{"compound": "pyrite-type MnTe2", "space_group": "Pa-3", "method": "SCAN+rVV10", "remark": "doubtful: differences from other cells or methods may come from unequal k-meshes, smearings or other settings", "near-EF spin polarization [%]": -53.97}
{"compound": "C4H4N8O2", "space_group": "P21/c", "system": "at 1.5 GPa", "method": "r²SCAN+D3(BJ)", "softest optical mode frequency at q = 0 (negative if unstable) [1/cm]": 61.62}
{"compound": "V2NbGa2", "space_group": "P4/mbm", "method": "r²SCAN+SOC", "DOS near EF (about ±0.2 eV) [states/eV per atom]": 0.475}
{"compound": "MgCo2AsP", "space_group": "I4mm", "method": "r2SCAN", "DOS near EF (about ±0.2 eV) [states/eV per atom]": 0.597}
{"compound": "TiPdGe", "space_group": "P-62m", "system": "+1.6% uniaxial strain along [0001]", "method": "vdW-DF3-opt2", "mean atomic volume [Å^3/atom]": 15.5, "experimental value": "unstrained TiPdGe (P-62m): volume = 15.52 Å³/atom (293 K, diffraction)"}
{"compound": "Cr5Ir", "space_group": "P4/mmm", "system": "-3% biaxial strain in the (100) plane", "method": "MS2", "remark": "doubtful: the run may have ended in a false, metastable or unconverged electronic or spin state", "DOS near EF (about ±0.2 eV) [states/eV per atom]": 0.941, "near-EF spin polarization [%]": 21.50, "maximum site-projected spin moment [μ_B]": 1.221}
{"compound": "PdNiF6", "space_group": "R-3", "system": "spins up-down-up-down", "method": "HSE06", "maximum site-projected spin moment [μ_B]": 1.753, "ΔE with respect to the FM-start solution [meV per Ni atom]": 1.163}
{"compound": "Ge3Si4C3", "space_group": "R3m", "method": "r2SCAN", "mean atomic volume [Å^3/atom]": 15.0}
{"compound": "tetragonal MoGe2", "system": "+2.4% biaxial strain in the (100) plane, other dimensions held", "method": "r2SCAN", "DOS near EF (about ±0.2 eV) [states/eV per atom]": 0.212, "mean carrier speed at the Fermi energy [10⁵ m/s]": 3.895, "strain energy [meV atom⁻¹]": 21.66, "average of the two in-plane principal stresses (tension taken as positive) [GPa]": 9.116}
{"compound": "Xe", "space_group": "R-3m", "system": "at 4 GPa", "method": "r²SCAN+rVV10", "mean atomic volume [Å^3/atom]": 41.5}
{"compound": "AlGa2", "space_group": "I4/mmm", "method": "RPA@r²SCAN", "ΔEf [eV/atom]": 0.07}
{"compound": "HgCN2", "space_group": "R-3m", "method": "B3PW91", "mean atomic volume [Å^3/atom]": 14.3, "experimental value": "HgCN2 (P21/c): volume = 15.25 Å³/atom (diffraction)"}
{"compound": "VNi2Si", "space_group": "P21/m", "method": "MS2", "DOS near EF (about ±0.2 eV) [states/eV per atom]": 0.625}
{"compound": "Nb4Ir4Ga2BiSb", "space_group": "I-4", "system": "+2.25% shear strain between [110] and [001]", "method": "PBEsol", "remark": "doubtful", "electron band mass [mₑ]": 0.24}
{"compound": "ordered In0.6Al0.4P", "space_group": "R3m", "system": "-3% biaxial strain in the (11-20) plane, other dimensions held", "method": "r2SCAN", "mean distance to the closest neighbouring atom [Å]": 2.396, "minimum first-shell coordination distance d_min of P [Å]": 2.305, "largest P–ligand distance in the first coordination shell [Å]": 2.503}
{"compound": "MnS", "space_group": "P63/mmc", "method": "PBEsol", "mass per unit volume [g/cm^3]": 5.387, "mean distance to the closest neighbouring atom [Å]": 2.377, "lattice parameter along the a axis [Å]": 3.303, "unit-cell edge length c [Å]": 5.678, "mean distance d_avg of the 6 nearest atoms from the S site [Å]": 2.377, "experimental value": "MnS (Fm-3m): density = 4 g/cm³"}
{"compound": "1T-CrTe2", "space_group": "P-3m1", "method": "PBEsol+DMFT", "long-time d-shell moment in the paramagnet (maximum over sites) [μ_B]": 3.116, "largest instantaneous d-electron local moment [μ_B]": 3.382}
{"compound": "Fe2ZnSn4", "space_group": "R-3m", "method": "r2SCAN", "remark": "not the ground state", "mean atomic volume [Å^3/atom]": 20.8}
{"compound": "TiC", "space_group": "P63/mmc", "system": "at 8 GPa", "method": "PBEsol", "DOS near EF (about ±0.2 eV) [states/eV per atom]": 0.252, "mean carrier speed at the Fermi energy [10⁵ m/s]": 4.421}
{"compound": "Ba2VO3H", "space_group": "Immm", "system": "at 6 GPa", "method": "TM", "magnetization M [μ_B/atom]": 0.00}
{"compound": "CaLu2ZrO6", "space_group": "R3", "method": "PBEsol", "mean atomic volume [Å^3/atom]": 13.5}
{"compound": "GeSi2O6", "space_group": "C222", "system": "+1.6% biaxial strain in the (001) plane", "method": "mBJ", "electron band mass [mₑ]": 0.65}
{"compound": "Sc2CrNi9", "space_group": "P4/mmm", "method": "AM05+SOC", "DOS near EF (about ±0.4 eV) [states/eV per atom]": 0.967, "maximum site-projected spin moment [μ_B]": 1.287, "largest magnitude of the atomic orbital moment μL [μ_B]": 0.015}
{"compound": "CoNb2O6", "space_group": "P42/mnm", "method": "HSE06", "mean atomic volume [Å^3/atom]": 11.4, "experimental value": "CoNb2O6 (Pbcn): volume = 11.32 Å³/atom (diffraction)"}
{"compound": "Cs2KHTe2O8", "space_group": "C2/m", "method": "HSE06", "calculated minimum vertical band gap [eV]": 4.846}
{"compound": "Lu3PdNi2", "space_group": "P4/mmm", "system": "on the lattice of Sc3PdNi2", "method": "LDA", "DOS near EF (about ±0.2 eV) [states/eV per atom]": 0.543}
{"compound": "YLu3Cu4C4", "space_group": "Amm2", "method": "SevenNet-l3i5 (machine-learned potential)", "total energy with respect to the I-42m-ordered phase [meV atom⁻¹]": 0.086}
{"compound": "Cs3Au2I", "space_group": "P4/mmm", "method": "PBEsol", "bulk elastic modulus [GPa]": 14}
{"compound": "B20 CoSi", "space_group": "P213", "system": "+2% uniaxial strain along [111]", "method": "PBEsol", "mean atomic volume [Å^3/atom]": 10.6}
{"compound": "PbSe2", "space_group": "Pbcn", "method": "PBE0", "median optical transition energy [eV]": 4.439}
{"compound": "tetragonal BaCoS2", "space_group": "P4/nmm", "method": "WC", "DOS near EF (about ±0.2 eV) [states/eV per atom]": 0.964, "near-EF spin polarization [%]": -45.78, "maximum site-projected spin moment [μ_B]": 1.470, "experimental value": "ordered moment = 3 μB (for Co, roughly, by neutron diffraction, on a powder)"}
{"compound": "Cr3GaHfSe8", "space_group": "R3m", "system": "spins parallel", "method": "PBEsol", "magnetization M [μ_B/atom]": 0.69}